Computed values

According to DFT-HSE06, a neutral P vacancy (site 4 of 4) in In4P2AsSb (Pm) (32-atom cell, from the pure elements) (remark: doubtful: it includes the strain energy of another functional's geometry) has a defect formation energy of 2.5 eV. At the vdW-DF3-opt1 level, As substituting for Si (site 2 of 4) in Sn2GeSi2 (P1) (1 in 12) (remark: doubtful: it includes the strain energy of another functional's geometry) shows a substitutional energy of 0.3 eV. At the r2SCAN+rVV10 level, the (110) facet of Pd$_4$NiIn$_5$ (#123) (9.0 Å film) shows a surface energy of 1.1 J m-2. According to PET-OMat-S (machine-learned potential), MoCuRu3Ni3 (Pmm2) has a transverse sound velocity v$_t$ of the polycrystalline aggregate of 2.908 km/s and a Debye temperature from elastic constants of 414.2 K. According to HSE12s, the (110) facet of CoPtCuAl$_5$ (#99) (4.0 Å film) (remark: doubtful: it includes the strain energy of another functional's geometry) has a surface energy of 1.3 J m-2. At the DFT-r2SCAN level, Cu substituting for Pt in orthorhombic PtSi (Pnma) (12.5% Cu) shows an electronic DOS in a window of about ±0.4 eV centered on the Fermi energy of 0.247 states/eV per atom. According to DFT-r2SCAN, the (100) facet of Nb$_3$N (#62) (13.7 Å film) has a vacuum work function of 3.6 eV. At the DFT-HSE06 level, Ba$_4$Mg$_4$Si$_3$Ge (#6) (remark: doubtful: it includes the strain energy of another functional's geometry) shows a mixing enthalpy with respect to Pnma BaMgSi and Pnma BaMgGe of -0.012 meV/atom. At the HSEsol level, the (010) surface of CdSnO3 (P21/m) (8.1 Å film) shows an electron affinity of 4.5 eV. At the LDA+SOC level, the (11-20) facet of Li$_2$UN$_2$ (#164) (8.6 Å film) (remark: doubtful) shows a vacuum work function of 2.9 eV. According to rev-vdW-DF2, a neutral vacancy on the silicon sublattice in CdSnSiO$_5$ (#15) (48-atom cell, from the pure elements) (remark: doubtful: it includes the strain energy of another functional's geometry) has a defect formation energy of 12.6 eV. At the DFT-r2SCAN level, Sc$_4$AgZnGa$_2$ (#166) shows an a-axis length of 4.750 Å and a unit-cell edge length c of 23.27 Å. At the DFT-PBEsol level, the (001) facet of VW$_5$Mo$_6$ (#71) (6.6 Å film) shows an electronic DOS in a window of about ±0.2 eV centered on the Fermi energy of 0.948 states/eV per atom. At the SevenNet-0 (machine-learned potential) level, PdGaO2 (R-3m) shows a formation energy per atom of -1.2 eV per atom. According to optPBE-vdW, Y8BTe4S3 (R-3m) has an electronic DOS in a window of about ±0.4 eV centered on the Fermi energy of 0.346 states/eV per atom. At the DFT-PBEsol level, Hf5Ru4Co (P4/mmm) shows a bulk modulus B$_0$ of 206 GPa. According to DFT-PBEsol, hydrogen incorporated on the oxygen sublattice (site 1 of 2) in CdBi$_2$PbO$_6$ (#146) (1 in 24) has a substitutional energy of 2.7 eV. According to DFT-HSE06, a neutral vacancy on the ytterbium sublattice in C15b YbCu$_4$In (24-atom cell, from the pure elements) (remark: doubtful: it includes the strain energy of another functional's geometry) has a defect formation energy of 1.9 eV. At the DFT-r2SCAN level, YTaO4 (Pmn21) shows a mean atomic volume of 13 Å³ per atom. When YTaO4 (P2/c) is measured, the volume is 12.22 Å³/atom (diffraction). According to DFT (LDA), the (100) facet of Mg$_5$Ga$_4$Al$_4$ (#87) (7.7 Å film) has a vacuum work function of 4.0 eV. According to BEEF-vdW, the (0001) facet of rhombohedral EuOF (6.4 Å film) has an electronic DOS in a window of about ±0.2 eV centered on the Fermi energy of 1.800 states/eV per atom, a spin polarisation of the electronic states near the Fermi level of 100 % and a largest local spin magnetic moment μ$_{spin}$ of 6.086 μ_B. According to DFT-HSE06, the (0001) facet of Ir$_2$CoAl$_4$ (#166) (6.6 Å film) has an electronic DOS in a window of about ±0.2 eV centered on the Fermi energy of 0.461 states/eV per atom. At the DFT-HSE06 level, Ga$_7$SeN$_8$ (#8) (middle pair) shows a d$_{min}$(Se–Se) of 3.845 Å. According to DFT-r2SCAN, neutral antisite zirconium on the hafnium sublattice in HfZrGe$_2$ (#166) (28-atom cell) has a mean radial shift ⟨Δr⟩ of the defect's first neighbours (negative if inward) of 0.014 Å and a maximum displacement of a host atom from its unrelaxed position of 0.014 Å. At the optB86b-vdW level, neutral antisite yttrium on the aluminum sublattice in Y$_3$IrPd$_2$Al$_3$ (#157) (27-atom cell, from the pure elements) (remark: doubtful: it includes the strain energy of another functional's geometry) shows a defect formation energy of 1.1 eV. According to MACE-MPA-0 (machine-learned potential), the neutral carbon interstitial in Co$_3$Ni$_4$Al$_7$ (#6) (28-atom cell, from the pure elements) has a defect formation energy of 2.8 eV. At the r2SCAN+D3(BJ)-ATM level, the neutral yttrium self-interstitial in YNbSn (#129) (24-atom cell) shows an electronic DOS in a window of about ±0.4 eV centered on the Fermi energy of 0.633 states/eV per atom. At the DFT-PBEsol level, a (110) slab of MgNbCo$_2$ (about 11 Å thick, with Ga for the outermost Mg) shows an electronic DOS in a window of about ±0.2 eV centered on the Fermi energy of 0.855 states/eV per atom, a spin polarisation of the electronic states near the Fermi level of 13.65 % and a largest local spin magnetic moment μ$_{spin}$ of 0.354 μ_B. According to HSE06@PBE, the (11-20) facet of Na$_4$HgP$_2$ (#166) (12.4 Å film) has a theoretical electronic band gap of 1.3 eV. According to DFT-PBEsol, Y$_2$Pd$_3$AuZn$_{10}$ (#8) (remark: doubtful: the cell and its end members may not have kept one structure) has a mixing enthalpy with respect to Immm YAu$_2$Zn$_5$ and Immm YPd$_2$Zn$_5$ of -0.394 meV/atom. According to WC, the (100) facet of In$_2$Ga$_3$AsSb$_4$ (#44) (6.6 Å film) (remark: doubtful: the gap is so narrow that the bands may be crossed or inverted) has a theoretical smallest direct gap of 0.244 eV. According to MGGAC, Ca9TeSe2C9 (P-62m) has a lowest photon energy hν with α ≥ 10 μm⁻¹ of 2.489 eV, an optical reflectance for 589 nm light of 20.25 %, a real part of the complex refractive index at 589 nm of 2.636, an optical extinction coefficient at a wavelength of 589 nm of 0.002, a real part of the complex refractive index at 193 nm of 2.273 and an optical extinction coefficient at a wavelength of 193 nm of 1.217.